First-principles data

- Rb₃Hg₂NiF₉ [P-3m1, #164]: r2SCAN+U Ni spin moment magnitude (with SOC) 1.73 μB
- Y₃Mg₃Zn₂Ga [P-62m, #189]: r2SCAN shear modulus G 30.0 GPa, Young's modulus 77.1 GPa, Poisson's ratio σ 0.28, mass density 4.39 g/cm^3, bulk modulus 59.5 GPa, AU 3.4
- Ni6AuZn2 [C2/m]: r2SCAN number of electrons in occupied 3d states per Ni atom 8.9, EF-referenced center of mass of the occupied Ni 3d partial DOS -1.85 eV, number of electrons in occupied 5d states per Au atom 9.7, EF-referenced center of mass of the occupied Au 5d partial DOS -5.33 eV, number of electrons in occupied 3d states per Zn atom 10, EF-referenced center of mass of the occupied Zn 3d partial DOS -7.42 eV
- La₂MnFeO₆ [C2/m, #12]: r2SCAN+U electron effective mass along the b axis 1.1 mₑ, electron effective mass along c 1.8 mₑ
- AgPd2Te3 [P-3m1]: r2SCAN free-carrier plasma frequency 1.75 eV, √⟨v_F²⟩ 3.68 ×10⁵ m/s, product of resistivity and mean free path 73.6 ×10⁻¹⁶ Ω m², smallest principal plasma frequency 1.14 eV, ωp,max 1.98 eV, best-axis ρλ 60.5 ×10⁻¹⁶ Ω m²
- V₂(PO₄)₃ [P2₁/c, #14]: r2SCAN+U distance between the nearest phosphorus and oxygen atoms 1.51 Å, distance between the nearest vanadium and oxygen atoms 1.80 Å
- LaP7 [P21/c]: r2SCAN number of electrons in occupied 5d states per La atom 1.9, La 5d-band center vs. VBM (occupied states) -2.53 eV, number of electrons in occupied 4f states per La atom 0.2, La 4f-band center vs. VBM (occupied states) -1.27 eV, number of electrons in occupied 3p states per P atom 3.4, P 3p-band center vs. VBM (occupied states) -3.74 eV
- ZrSi2 [P6222]: r2SCAN average imaginary part of the interband relative permittivity (800–2500 nm) 26
- RhPd₅Zn₆ [Cmmm, #65]: r2SCAN formation energy from the elements -0.6 eV per atom
- NaYb₂TaO₆ [Pmn2₁, #31]: r2SCAN ΔE_hull 38 meV/atom, atomisation energy per atom 6.16 eV per atom, mass density 7.95 g/cm^3, formation energy per atom including spin-orbit coupling -3.168 eV per atom
- Tl2ReOCl5 [I4mm]: r2SCAN+rVV10 shifted to the HSE06 gap refractive index extrapolated to infinite wavelength 2.07, high-frequency dielectric constant ε∞ 4.30, index of refraction at 589 nm 2.15, long-wavelength birefringence 0.080, birefringence at a wavelength of 589 nm 0.092, direct optical absorption onset E_onset at 1 μm⁻¹ 2.49 eV
- Mg₂Ag₆Al [P4₂/mnm, #136]: r2SCAN CIE 1976 lightness 88, redness (a*) 3, colour coordinate b* 4, CIELAB chroma C* 5
- V₃Ru₂Rh [P4/mmm, #123]: r2SCAN ε1 at 633 nm 0.37, imaginary dielectric function ε2(633 nm) 30
- Sr₂IrPdN [P4/mmm, #123]: r2SCAN imaginary part of the interband dielectric function at 0.5 eV 26, imaginary part of the interband dielectric function at 0.75 eV 24, imaginary part of the interband dielectric function at 1 eV 22, imaginary part of the interband dielectric function at 1.25 eV 16, imaginary part of the interband dielectric function at 1.5 eV 11, imaginary part of the interband dielectric function at 2 eV 9.9
- C₅H₆LiN₃O₃ [P2₁/c, #14]: r2SCAN+rVV10 shifted to the HSE06 gap refractive index extrapolated to infinite wavelength 1.81, high-frequency dielectric constant ε∞ 3.26, index of refraction at 589 nm 1.87, long-wavelength birefringence 0.346, birefringence at a wavelength of 589 nm 0.416, νd 15
- C₁₅H₂₁NO₃ [P2₁, #4]: HSE06 calculated minimum direct band gap 4.24 eV, calculated energy gap including spin-orbit interaction 4.24 eV
- Co₂Zn [I4/mmm, #139]: r2SCAN reflectivity (450 nm) 55 %, reflectivity (550 nm) 68 %, reflectivity (633 nm) 67 %, reflectivity (650 nm) 65 %
- CsPtIO6 [P312]: r2SCAN calculated Eg^dir (with SOC) 2.34 eV
- Cs4V2S7 [C2/m]: r2SCAN+rVV10 electron effective mass 2.30 mₑ
- NH₄BAsO₄F [Cc, #9]: r2SCAN+rVV10 cell volume per atom 9 A^3/atom [experiment: volume = 9.57 Å³/atom (293 K, diffraction)]
- RbPdVS4 [I4/mcm]: r2SCAN+rVV10 shear modulus G 9.1 GPa, Young's modulus 23.8 GPa, Poisson's ratio σ 0.31, mass density 3.17 g/cm^3, bulk modulus 18.3 GPa, AU 4.7
- ZnIn₂SnCl₆ [P1, #1]: r2SCAN+rVV10 Vzz(Zn) 2.75 ×10²¹ V/m², Zn quadrupolar asymmetry parameter ηQ 0.55, absolute value of the nuclear quadrupole coupling constant of zinc 8.12 MHz, highest zero-field quadrupole resonance frequency of the Zn nuclei 2.32 MHz, Vzz(Sn) -18.2 ×10²¹ V/m², Sn quadrupolar asymmetry parameter ηQ 0.32
- CrAg₈ [I4/mmm, #139]: r2SCAN CIE 1976 lightness 91, redness (a*) 1, colour coordinate b* 3, CIELAB chroma C* 3
- Pt4GaBi5 [C2/m]: r2SCAN spectral extent of optical hyperbolicity 0.00 eV, average imaginary part of the interband relative permittivity (800–2500 nm) 43
- SrAuGa2Al [Imm2]: r2SCAN reflectivity (450 nm) 52 %, reflectivity (550 nm) 60 %, reflectivity (633 nm) 59 %, reflectivity (650 nm) 59 %
- C₇H₁₄O₆P₂ [C2/c, #15]: HSE06 calculated band-gap energy 7.5 eV
- RbGaO₂ [Pbca, #61]: r2SCAN ΔE_hull 0.0 meV/atom, atomisation energy per atom 4.33 eV per atom, mass density 4.80 g/cm^3
- K₃Tl₃CaBr₈ [R-3m, #166]: r2SCAN+rVV10 energy separation ΔE to the next valence band 0.09 eV
- GeF₄ [I-43m, #217]: r2SCAN+rVV10 Pugh's ratio B/G 2.83, longitudinal wave velocity 2.51 km/s, transverse acoustic velocity 1.23 km/s, average acoustic velocity 1.38 km/s, Debye temperature (ΘD) 168 K, minimum lattice thermal conductivity 0.46 W m-1 K-1
- C₁₂H₁₁N₅O₆S [P-1, #2]: r2SCAN+rVV10 shifted to the HSE06 gap n (λ = 589 nm, E at 40° to a) 1.73, n (λ = 589 nm, E at 50° to a) 1.78, refractive index for 589 nm light polarised at an angle of 36° to the b-axis 2.04
- Ca2FeReO6 [P21/c]: r2SCAN+U bulk modulus K 147 GPa [experiment: bulk modulus = 189 GPa (powder, 295 K, synchrotron XRD in a diamond anvil cell to about 30 GPa)]
- NaSr₂AcF₈ [Pmmm, #47]: r2SCAN electron effective mass along a 0.50 mₑ, electron effective mass along the b axis 0.54 mₑ, electron effective mass along c 0.56 mₑ